Simulation summary

| Compound | Space group | Case | measured | Theory | Remark | Result |
|---|---|---|---|---|---|---|
| BaCaPd4As4 | I4/mmm | - | - | MACE-MPA-0 (machine-learned potential) | - | formation energy -0.7 eV per atom |
| In₂GaN₃ | P3m1 | neutral point defect Vac_Ga (site 1 of 2), 36-atom supercell, elemental reference states | - | PBEsol+D3(BJ) | doubtful: it includes the strain energy of another functional's geometry | formation energy 7.4 eV |
| L10 NiPd | - | - | - | revTPSS | - | volume 13 Å³ per atom |
| GeSiO4 | Cmmm | (010) surface, 9.2 Å film | - | MS2 | - | electron affinity 5.3 eV |
| BaZrO₂ | R3m | - | - | MACE-MPA-0 (machine-learned potential) | - | elastic constant C11 112.1 GPa; elastic constant C12 79.24 GPa; elastic constant C13 38.13 GPa; elastic constant C33 117.2 GPa; elastic constant C44 9.44 GPa |
| CdI2-type SnSe₂ | - | 2D form, 5-layer slab | - | LDA | - | hole mass (harmonic mean over directions) 1.087 m_e |
| ZrN | P6₃/mmc | (101̄0) facet, slab thickness = 11.0 Å | - | WC | - | density of states within about 0.2 eV of the Fermi level 0.373 states/eV per atom |
| Al₂AsSb | R3m | - | - | PBE | - | hole mass (harmonic mean over directions) 0.179 m_e; shear modulus (Hill average) 33.07 GPa; Young's modulus (Hill average) 82.94 GPa; elastic constant C11 104.7 GPa; elastic constant C12 33.29 GPa |
| CoMoS₂Se₂ | Cm | 2D form, 2-layer slab | - | LDA | - | work function 4.8 eV |
| galena (PbS) | - | - | volume = 25.98 Å³/atom (200 K, diffraction) | rev-vdW-DF2 | - | volume 28 Å³ per atom |
| SnGeO4 | P-421m | (100) surface, 9.2 Å film | - | r2SCAN | - | electron affinity 6.2 eV |
| rocksalt NaBr | Fm3̄m | - | volume = 26.64 Å³/atom (diffraction) | r2SCAN | - | volume 26 Å³ per atom |
| BaWO₄ | I4₁/amd | (110) facet, slab thickness = 8.5 Å | - | HSE06@PBE | - | calculated band gap 6.1 eV |
| wurtzite BeTe | - | point defect Bi_Te, 25% Bi doping | undoped BeTe (zinc blende, F-43m): band gap = 2.8 eV (300 K, indirect, optical reflection) | LDA | - | calculated widest gap near the Fermi level 0.265 eV; calculated gap between filled and empty levels 0.000 eV |
| Al3P2As | P3m1 | (11-20) surface, 3.9 Å film | - | PBE+D3(BJ) | - | calculated smallest direct gap 2.266 eV |
| epsilon-AuSn₂ | - | (001) facet, slab thickness = 11.8 Å | - | PBEsol | - | density of states within about 0.2 eV of the Fermi level 0.435 states/eV per atom |
| face-centered cubic Rh | - | (111) facet, slab thickness = 6.6 Å | - | PBEsol | - | density of states within about 0.2 eV of the Fermi level 1.680 states/eV per atom |
| B₂NP | P3m1 | - | - | PBEsol | - | volume 9 Å³ per atom |
| W₂MoSi₆ | Fmmm | (100) facet, slab thickness = 9.1 Å | - | r2SCAN | - | work function 4.3 eV |
| BN | P6̄m2 | point defect Be_B (site 1 of 2), 1-in-18 replacement | - | rev-vdW-DF2 | doubtful | net spin moment of the cell 0.362 μB; largest spin moment on one atom 0.028 μB |
| HfTaC₂ | R3̄m | - | - | MACE-MPA-0 (machine-learned potential) | - | volume 12 Å³ per atom |
| In | R-3m | (10-11) surface, 8.6 Å film | In (I4/mmm): mean surface energy = 0.63 J/m² (generally measured just below the melting point) | r2SCAN+D3(BJ) | doubtful: it includes the strain energy of another functional's geometry | surface energy 0.5 J/m² |
| SnGeSe2 | P21/m | - | - | vdW-DF-cx | - | calculated smallest direct gap 0.787 eV |
| GeSi₂N₄ | I4̄2d | - | - | PBEsol | - | volume 10 Å³ per atom |
| fcc Ni | - | - | volume = 10.94 Å³/atom (diffraction) | PBEsol | - | volume 10 Å³ per atom |
| wurtzite AlP | P63mc | (11-20) surface, 9.7 Å film | - | SevenNet-0 (machine-learned potential) | - | surface energy 0.8 J/m² |
| MgZn4S5 | Imm2 | (100) surface, 7.6 Å film | - | LDA | - | calculated band gap 2.8 eV |
| GeSc₂Te₄ | I4̄m2 | (100) facet, slab thickness = 5.9 Å | - | PBE | - | mean distance to the nearest neighbour 2.783 Å; distance between the film's outermost nuclei 3.757 Å; shortest distance between two atoms 2.752 Å |
| KO₃Cl phase II | - | (112̄0) facet, slab thickness = 8.6 Å | - | PBEsol | - | surface energy 0.1 J/m² |
| monoclinic LiYO₂ | P2₁/c | (010) facet, slab thickness = 15.2 Å | - | PBE | - | ionization potential 4.6 eV |
| Pb2SnSe3 | P-3m1 | - | - | r2SCAN | - | lattice constant a 4.332 Å; lattice constant c 10.63 Å |
| Fe₂CoNi | P4/mmm | (110) facet, slab thickness = 8.1 Å | - | r2SCAN | doubtful: the cells may differ in a second way, such as a distortion that only some of them made, so their differences needn't come from the stated change | density of states within about 0.2 eV of the Fermi level 0.529 states/eV per atom; spin polarisation near the Fermi level -54.46 %; largest spin moment on one atom 3.054 μB |